First-principles data

bare Cu(111), reaction C5HF6O2* + H2O → Hhfac + OH* at a full inhibitor layer of hexafluoroacetylacetone (enol) (bound by Hhfac → C5HO2F6* + ½ H2; 2.7 per nm²), 1.48 nm² cell, gas at 10 Pa by transition-state theory on rev-vdW-DF2//r2SCAN+rVV10 (remark: r2SCAN+rVV10 missed its lab check on layers' densities and losses) -> log10 of the reaction probability per collision (250 °C) -10.0
adsorbate-free Si(001)-(2x1), band of the Si-H stretch of SiH bonded to three Si (one mode per cell) at the reacting site after the step SiH3CH3(g) → SiH2CH3* + H* (at the two atoms of one dimer (bare Si and bare Si)), 2.4 nm² cell by rev-vdW-DF2 (remark: the product may have lower forms) -> mean length of the stretching bonds 1.507 Å
Al-doped HfO2/SiO2 bilayer on the Si(001) substrate, Si atom (bonded to 1 O at 1.65 Å and 2 Si at 2.33 Å; 0.0 Å from the defect's centre; 0.6 Å into the Si from the Si/SiO2 interface at the channel's upper face) at a Si dangling bond (backed by two Si and one O) (charge 0; spin moment 1 μB; 0.6 Å into the Si from the Si/SiO2 interface at the channel's upper face) in a stack by HSE06 hybrid DFT (remark: one small model of the interface) -> intrinsic-atomic-orbital (IAO) charge of Si (ground state) 0.55 e
a-In–Ga–Zn–O with cation ratio In:Ga:Zn = 3:1:1, In atom (neighbours O at 2.03, 2.03, 2.14, 2.23 and 2.23 Å; nearest metal Ga at 3.05 Å; 2.49 Å from the defect) at an O vacancy (charge +2; the missing O was bonded to 2 In and 2 Zn; nearest metals Zn at 2.2 Å, In at 2.4 Å, In at 2.5 Å, Zn at 2.7 Å and Ga at 3.4 Å) by HSE06 ΔSCF on r2SCAN geometries (remark: not checked against measurements; a learned potential made the glass; without the cell's charged background, about 0.2 eV higher per unit of positive charge) -> core-level In 3d binding-energy shift (relative to its element's mean in the defect-free film) 0.38 eV
NaCl-type ScSb, r2SCAN structure by r2SCAN + SOC (remark: without dispersion, so weakly bound layers or chains may lie too far apart) -> product ρλ of resistivity and mean free path (constant mean free path) 49.8 ×10⁻¹⁶ Ω m²
bare molybdenum(110), Mo(C6H6)2 adsorbed on a full inhibitor layer of butanethiol (bound by BuSH → C4H9S* + ½ H2; 5.9 per nm²), less one molecule per cell,, 1.54 nm² cell, gas at 10 Pa by transition-state theory on r2SCAN+rVV10 (remark: not checked against measurements; a structure isn't fully relaxed; with estimated vibrations) -> log10 of the equilibrium fractional coverage by the intact molecule, ignoring reactions (250 °C) -8.2
cubic Mo3 Si1 in Pm-3n by r2SCAN meta-GGA -> formation energy -0.33 eV per atom [observed: formation enthalpy = -125 kJ/mol (give or take 0.016, at 298 K, by combustion calorimetry)]
β-Si3N4(0001) with surface densities of 6.0 nm⁻² for NH2 and 6.0 nm⁻² for NH, band of the antisymmetric N-H stretch of weakly hydrogen-bonded NH2 bonded to Hf and Si (one mode per cell) at the reacting site after the step N-HfCl3* + NH3 → N-HfCl2(NH2)* + HCl (earlier: HfCl4 binds at N-H and loses Cl as HCl), 1.5 nm² cell by DFT (PBEsol) (remark: not checked against measurements; the product may have lower forms) -> infrared intensity (per cell, field normal to the surface) 11 km/mol
one Y atom on a free-standing octahedral (1T) TiS2 monolayer missing one S atom from the upper face and a nearest S atom from the lower face, at the transition state for passing through by r2SCAN+rVV10 -> distance from the sheet's mid-plane 1.08 Å, Bader charge of Y 1.95 e, Hirshfeld moment of Y 0.01 μB, net spin moment 2.99 μB, shortest Y-S distance 2.58 Å, shortest Y-Ti distance 3.26 Å
dissociative electron ionisation of isolated VO(OH) (products: VO, OH⁺, 2 e⁻) by PBE0-D3(BJ)//ωB97X-D3(BJ) (remark: not checked against measurements) -> thermochemical threshold energy at 0 K 17.22 eV
BaAl2Si2 in Pnma, r2SCAN structure, axes b < a < c by LAK (remark: its Fermi surface is small, so slight doping could change this greatly) -> ballistic conductance per area (across the (111) plane) 0.0240 ×10¹⁵ S/m²
removal of OAc from gaseous SiH3(OAc) to leave SiH3 by PBE0-D3(BJ)//ωB97X-D3(BJ) (remark: not checked against measurements) -> bond dissociation energy at 0 K 4.56 eV